We ran PBE on rutile magnesium fluoride (ε_biax = -1.5% in the (001) plane) and found that its a-axis lattice constant is 4.614 Å, its unit-cell parameter c is 3.114 Å, its crystal density is 3.121 g/cm^3, its nearest-neighbor distance averaged over all atoms is 1.980 Å, its minimum first-shell coordination distance d_min of F is 1.980 Å and its longest F–X distance (X = first-shell neighbor) is 2.017 Å. In the lab, unstrained MgF2 (P42/mnm) shows a density of 3.148 g/cm³ (theoretical density). In the lab, unstrained MgF2 (tetragonal, P42/mnm) shows a = 4.63, c = 3.05 Å (298 K).
When Sm4Co3Ga16 (space group P4/mmm) is calculated with PBE, the a-axis lattice constant is 6.083 Å and the unit-cell parameter c is 11.27 Å. As measured, Sm4Co3Ga16 (P4/mmm) has a = 6.062, c = 11.149 Å (single crystal, single-crystal X-ray diffraction).
We ran rev-vdW-DF2 on C (space group R-3m) (-0.8% biaxial strain in the (0001) plane) and found that its a-axis lattice constant is 2.446 Å, its unit-cell parameter c is 20.50 Å, its crystal density is 2.253 g/cm^3, its nearest-neighbor distance averaged over all atoms is 1.412 Å, its minimum first-shell coordination distance d_min of C is 1.412 Å and its longest C–X distance (X = first-shell neighbor) is 1.412 Å. Experimentally, unstrained C (fcc) has a density of 3.515 g/cm³.
When InB3N4 (space group P-43m) is calculated with PBEsol, the a-axis lattice constant is 3.994 Å, the crystal density is 5.297 g/cm^3 and the nearest-neighbor distance averaged over all atoms is 1.703 Å.
When NbMo2CN2 (space group P3m1) is calculated with PBE, the a-axis lattice constant is 2.923 Å, the unit-cell parameter c is 8.550 Å, the crystal density is 8.527 g/cm^3, the nearest-neighbor distance averaged over all atoms is 2.185 Å, the minimum first-shell coordination distance d_min of Mo is 2.164 Å and the longest Mo–X distance (X = first-shell neighbor) is 2.209 Å.
We ran PBEsol on Ru2IrAg (space group Pmm2) (-1% biaxial strain in the (001) plane) and found that its a-axis lattice constant is 2.686 Å, its length of lattice vector b is 17.53 Å, its unit-cell parameter c is 4.817 Å, its crystal density is 14.71 g/cm^3, its nearest-neighbor distance averaged over all atoms is 2.622 Å and its minimum first-shell coordination distance d_min of Ru is 2.573 Å.
When HfZr2Ta3N6 (space group Pmm2) (+1% biaxial strain in the (010) plane) is calculated with PBE, the a-axis lattice constant is 3.204 Å, the length of lattice vector b is 4.472 Å, the unit-cell parameter c is 9.657 Å, the crystal density is 11.86 g/cm^3, the nearest-neighbor distance averaged over all atoms is 2.231 Å and the minimum first-shell coordination distance d_min of Ta is 2.200 Å.
We ran PBE on HfZr3N4 (space group Cmmm) (-1.6% biaxial strain in the (010) plane) and found that its a-axis lattice constant is 6.379 Å, its length of lattice vector b is 9.223 Å, its unit-cell parameter c is 3.186 Å, its crystal density is 9.005 g/cm^3, its nearest-neighbor distance averaged over all atoms is 2.246 Å and its minimum first-shell coordination distance d_min of Zr is 2.254 Å.
We ran PBE+U on Cs2CuMnF6 (space group R3m) and found that its a-axis lattice constant is 6.290 Å and its unit-cell parameter c is 30.59 Å.
When Ru2B3 (space group P6_3/mmc) (ε_biax = -0.5% in the (0001) plane) is calculated with PBEsol, the a-axis lattice constant is 2.877 Å, the unit-cell parameter c is 12.78 Å, the crystal density is 8.507 g/cm^3, the nearest-neighbor distance averaged over all atoms is 2.038 Å, the minimum first-shell coordination distance d_min of B is 1.836 Å and the longest B–X distance (X = first-shell neighbor) is 2.175 Å. In the lab, unstrained Ru2B3 (P63/mmc) shows a = 2.905, c = 12.816 Å (neutron powder diffraction). In the lab, unstrained Ru2B3 (hexagonal, P63/mmc) shows a density of 8.32 g/cm³ (theoretical density from lattice).
When La3GaBr3 (space group Pm-3m) is calculated with PBE, the a-axis lattice constant is 6.145 Å, the crystal density is 5.196 g/cm^3 and the nearest-neighbor distance averaged over all atoms is 3.073 Å. In the lab, it shows a = 6.075 Å (diffraction).
When wurtzite lithium chloride is calculated with PBEsol, the a-axis lattice constant is 3.883 Å, the unit-cell parameter c is 6.170 Å, the crystal density is 1.747 g/cm^3 and the nearest-neighbor distance averaged over all atoms is 2.356 Å. Measurements on LiCl (P63mc) find a = 3.852, c = 6.118 Å (film, 223 K, powder X-ray diffraction). Measurements on LiCl (rock salt, Fm-3m) find a density of 2.068 g/cm³ (295 K, X-ray density).
We ran PBE on Sr3NiBi3 (space group Cmce) and found that its a-axis lattice constant is 20.50 Å, its length of lattice vector b is 6.957 Å and its unit-cell parameter c is 13.73 Å.
We ran PBE on InGaO3 (space group P6_3/mmc) (ε_biax = -1.6% in the (0001) plane) and found that its a-axis lattice constant is 3.315 Å, its unit-cell parameter c is 12.40 Å, its crystal density is 6.543 g/cm^3, its nearest-neighbor distance averaged over all atoms is 2.009 Å, its minimum first-shell coordination distance d_min of O is 1.914 Å and its longest O–X distance (X = first-shell neighbor) is 2.205 Å. In experiments on unstrained InGaO3 (P63/mmc), a = 3.31, c = 12.039 Å (diffraction).
We ran PBE on Tb2NdMn11B4 (space group P6/mmm) and found that its a-axis lattice constant is 5.239 Å and its unit-cell parameter c is 9.996 Å.
We ran PBE on ZrP2 (zirconium diphosphide) (space group Pnma) and found that its a-axis lattice constant is 6.504 Å, its length of lattice vector b is 3.520 Å, its unit-cell parameter c is 8.803 Å, its crystal density is 5.047 g/cm^3, its nearest-neighbor distance averaged over all atoms is 2.602 Å and its minimum first-shell coordination distance d_min of Zr is 2.714 Å. Measurements on it find a = 6.505, b = 3.517, c = 8.757 Å (diffraction, on the paper's own axes) and a density of 5.098 g/cm³ (X-ray).